{"compound": "MgAl2Te4", "space_group": "P-42m", "method": "PET-OMat-S (machine-learned potential)", "elastic modulus C44 [GPa]": 18.13, "Poisson's ratio ν_H in the Hill approximation": 0.276, "polycrystalline P-wave velocity [km s⁻¹]": 3.479, "transverse elastic wave velocity in the polycrystal [km s⁻¹]": 1.936, "Debye temperature from elastic wave velocities [K]": 199.7}
{"compound": "monoclinic Cd3Hg3Se2Te4", "space_group": "#8", "system": "+1.2% uniaxial strain along [010]", "method": "r2SCAN+rVV10", "mean atomic volume [Å3/atom]": 32.6}
{"compound": "Al6P5As", "space_group": "P-4m2", "system": "-1.6% uniaxial strain along [001]", "method": "PBEsol", "remark": "without LO-TO splitting", "maximum zone-center phonon frequency (no LO-TO splitting) [cm⁻¹]": 470}
{"compound": "cubic Ba2FeAgO6", "space_group": "#225", "method": "r2SCAN", "remark": "not the ground state; without LO-TO splitting", "maximum zone-center phonon frequency (no LO-TO splitting) [cm⁻¹]": 546}
{"compound": "Ga2AsP", "space_group": "P-4m2", "system": "2 + 2 superlattice", "method": "r2SCAN", "mean atomic volume [Å3/atom]": 21.5}
{"compound": "tetragonal HfIr", "space_group": "#123", "system": "on the lattice of NbIr", "method": "HSE06", "remark": "without LO-TO splitting", "maximum zone-center phonon frequency (no LO-TO splitting) [cm⁻¹]": 164}
{"compound": "tetragonal Ti2Ru3IrAl2", "space_group": "#119", "method": "vdW-DF3-opt1", "E_f [eV per atom]": -0.86}
{"compound": "orthorhombic cesium lead tribromide", "space_group": "#62", "system": "+1.6% uniaxial strain along [001]", "method": "LDA", "mean atomic volume [Å3/atom]": 34.4, "experimental value": "unstrained CsPbBr3 (Pnma): volume 39.83 Å³/atom (diffraction)"}
{"compound": "rhombohedral ordered Cs0.5K0.5Br0.5I0.5", "space_group": "#160", "system": "-1% uniaxial strain along [0001]", "method": "PET-OMat-S (machine-learned potential)", "mean atomic volume [Å3/atom]": 48.2}
{"compound": "triclinic Sc4La3GaO12", "space_group": "#2", "method": "MACE-MPA-0 (machine-learned potential)", "E_f [eV per atom]": -3.27}
{"compound": "rhombohedral palladium(II,IV) fluoride", "space_group": "#167", "system": "+5.4% shear strain between [1-100] and [11-20]", "method": "PBEsol", "electronic density of states near the Fermi level (within about 0.2 eV) [states/eV per atom]": 0.688, "strain-induced change in total energy [meV/atom]": 1.883, "τ_shear [GPa]": 0.865}
{"compound": "rhombohedral Nb4W", "space_group": "#166", "method": "r2SCAN", "density ρ [g/cm³]": 10.54, "average nearest-neighbor distance ⟨d_NN⟩ [Å]": 2.804, "unit-cell edge length a [Å]": 4.602, "lattice parameter c [Å]": 14.31, "average of the 14 shortest interatomic distances from the Nb site [Å]": 3.022}
{"compound": "tetragonal gadolinium vanadate", "space_group": "#141", "method": "HSE06", "magnetic moment [Bohr magnetons per atom]": 1.17}
{"compound": "trigonal HfMoPtS6", "space_group": "#156", "method": "rVV10", "elastic modulus C33 [GPa]": 45.72, "elastic modulus C44 [GPa]": 16.35, "Poisson's ratio ν_H in the Hill approximation": 0.234}
{"compound": "monoclinic Pb3SnS4", "space_group": "#12", "system": "+0.75% biaxial strain in the (001) plane", "method": "HSE03", "calculated band gap E_g [eV]": 0.36}
{"compound": "monoclinic stannous bromide", "space_group": "#12", "system": "+1.5% uniaxial strain along [100]", "method": "HSE06", "calculated E_g (direct) [eV]": 2.724, "experimental value": "unstrained SnBr2 (Pnma): band gap 3.4 eV"}